Within DSH, the point defect Au<sub>Zn</sub> (site 2 of 2) in Ta<sub>2</sub>Zn<sub>3</sub>O<sub>8</sub> (C2/c, No. 15) (sublattice concentration 1/6) is found to have a theoretical largest gap near E<sub>F</sub> of 3.367 eV, a theoretical occupied-unoccupied gap of 3.367 eV, a total spin moment per cell of 1 Bohr magnetons and a maximum local spin moment of 0.541 Bohr magnetons. Experimentally, undoped Ta2Zn3O8 (C2/c) has a band gap of 4.5 eV (powder, UV-Vis diffuse reflectance). Within MS-B86bl, the point defect As<sub>Se</sub> (next to 2 Pb and 4 Sn) in SnPbSe<sub>2</sub> (P-1, No. 2) (sublattice concentration 1/12) (remark: doubtful: it includes the strain energy of another functional's geometry) is found to have a substitution energy of 0.87 eV.